| compound | space group | case | functional | remark | maximum zone-center phonon frequency (no LO-TO splitting) [cm-1] | lab value |
|---|---|---|---|---|---|---|
| YGa3 | Pm-3m | -2% biaxial strain in the (001) plane | r2SCAN | without LO-TO splitting | 228 | - |
| BiGa₂AlN₄ | I-4, tetragonal | - | SevenNet-l3i5 (machine-learned potential) | without LO-TO splitting | 615 | - |
| FeRuAu2O8 | I-4 | - | SevenNet-0 (machine-learned potential) | doubtful: it relaxed to a cell whose proportions differ from the given one's by over 8%; without LO-TO splitting | 778 | - |
| Sb₄Te₂S | R-3m, rhombohedral | - | rVV10 | without LO-TO splitting | 186 | - |
| CrVZrN3 | P3m1 | - | PET-OMat-S (machine-learned potential) | without LO-TO splitting | 572 | - |
| Cd₂Be₂SeTe₃ | P3m1, trigonal | - | SevenNet-l3i5 (machine-learned potential) | without LO-TO splitting | 410 | - |
| YbYO₄ | Cm, monoclinic | - | MACE-MPA-0 (machine-learned potential) | without LO-TO splitting | 786 | - |
| Nb3CrAl2C2 | P3m1 | - | SevenNet-0 (machine-learned potential) | without LO-TO splitting | 611 | - |
| Au₃VS₃Te | R3m, rhombohedral | - | SevenNet-l3i5 (machine-learned potential) | without LO-TO splitting | 389 | - |
| Cu₂AgIn₄ | R-3m, rhombohedral | - | PBEsol | without LO-TO splitting | 196 | - |
| WSn₂O₆ | P4₂/mnm, tetragonal | - | PET-OMat-S (machine-learned potential) | without LO-TO splitting | 728 | - |
| Cs₂TiClBr₅ | I4mm, tetragonal | - | PBEsol | without LO-TO splitting | 317 | - |
| BaSrZr₂O₆ | R3m, rhombohedral | - | rigid-ion Morse (force field) | doubtful; without LO-TO splitting | 953 | - |
| V₂Cu | Fmmm, orthorhombic | - | SG4 | without LO-TO splitting | 305 | - |
| CsLaS₂ | R-3m, rhombohedral | +1.6% equibiaxial strain in (11-20), other strain components zero | PBEsol | without LO-TO splitting | 231 | - |
| W₃Si₅C₈ | P3m1, trigonal | - | PET-OMat-S (machine-learned potential) | without LO-TO splitting | 841 | - |
| CoPt₁₂Pd₃ | P4/mmm, tetragonal | - | MACE-MPA-0 (machine-learned potential) | without LO-TO splitting | 191 | - |
| TaMo₆ | Fmmm, orthorhombic | - | PET-MAD-S 1.6 (machine-learned potential) | without LO-TO splitting | 214 | - |
| IrPtCuAl₆ | P4mm, tetragonal | - | MACE-MPA-0 (machine-learned potential) | without LO-TO splitting | 341 | - |
| Ru3Co3Ni | I4mm | - | MACE-MPA-0 (machine-learned potential) | without LO-TO splitting | 216 | - |
| Cs₂PoBr₆ | Fm-3m, cubic | - | r2SCAN | without LO-TO splitting | 174 | - |
| Ti₂AlSi₂ | Immm, orthorhombic | - | PBEsol | without LO-TO splitting | 495 | - |
| Ce₂GaAl₄Si | Amm2, orthorhombic | - | SevenNet-l3i5 (machine-learned potential) | doubtful: it relaxed to a cell whose proportions differ from the given one's by over 8%; without LO-TO splitting | 315 | - |
| zincblende mercuric selenide | F-43m, cubic | using the CdSe cell parameters | MACE-MPA-0+D3(BJ) (machine-learned potential) | without LO-TO splitting | 124 | unstrained HgSe (F-43m): highest zone-centre phonon = 133 cm⁻¹ (90 K, Raman scattering) |
| Ag₂SiSSe₂ | Cmc2₁, orthorhombic | - | PET-OMAD-S (machine-learned potential) | without LO-TO splitting | 459 | - |
| Nb₅Cu | P4/mmm, tetragonal | - | SevenNet-l3i5 (machine-learned potential) | without LO-TO splitting | 186 | - |
| NbWSe₄ | Cm, monoclinic | - | GFN1-xTB (tight binding) | without LO-TO splitting | 291 | - |
| Gd₃Si₇ | Cmmm, orthorhombic | - | MACE-MPA-0 (machine-learned potential) | without LO-TO splitting | 419 | - |
| MgGeO₃ (magnesium metagermanate) | Pbca, orthorhombic | -0.75% isotropic strain within the (001) plane | r2SCAN | without LO-TO splitting | 925 | unstrained MgGeO3 (Pbca): highest zone-centre phonon = 903 cm⁻¹ (powder, micro-Raman spectroscopy) |
| Sc2Ga2SnO8 | C2/m | - | MACE-MPA-0 (machine-learned potential) | without LO-TO splitting | 680 | - |
| Ti₃Ag₃Ni₂ | R-3m, rhombohedral | - | SevenNet-l3i5 (machine-learned potential) | without LO-TO splitting | 242 | - |
| Y₂Mn₃CoSn₄ | P-4m2, tetragonal | - | PET-OMat-S (machine-learned potential) | without LO-TO splitting | 237 | - |